Computed values

Crystal, Space group, Method, Result, observed
defect chalcopyrite ZnGa2Se4, -, HISS, band gap calculated with HISS 2.92 eV; theoretical HISS minimum direct gap minus fundamental gap 0.00 eV, "band gap 2.2 eV (defect chalcopyrite, 298 K, approximate)"
Al6C3N2, R-3m, HISS, band gap calculated with HISS 0.67 eV; theoretical HISS minimum direct gap minus fundamental gap 0.92 eV, -
Cs3Tl(SO4)2, P-3m1, HISS, band gap calculated with HISS 6.45 eV; theoretical HISS minimum direct gap minus fundamental gap 0.38 eV, -
stannite-type Cu2MgSnS4, -, HISS, band gap calculated with HISS 2.03 eV; theoretical HISS minimum direct gap minus fundamental gap 0.00 eV, band gap 1.6 eV
chalcopyrite MgSnAs2, -, HISS, band gap calculated with HISS 1.58 eV; theoretical HISS minimum direct gap minus fundamental gap 0.00 eV, -
rock-salt HgS, Fm-3m, HISS, band gap calculated with HISS 0.00 eV, "HgS (cinnabar (alpha), P3121): band gap 2.1 eV (direct)"
ordered Mg0.2Zn0.8O, Cmc21, HISS, band gap calculated with HISS 3.93 eV; theoretical HISS minimum direct gap minus fundamental gap 0.00 eV, "Mg0.2Zn0.8O (wurtzite, P63mc): band gap 3.58 eV (film, 300 K, UV-Vis transmittance and reflectance)"
NaBO2, R-3c, HISS, band gap calculated with HISS 6.98 eV; theoretical HISS minimum direct gap minus fundamental gap 0.00 eV, -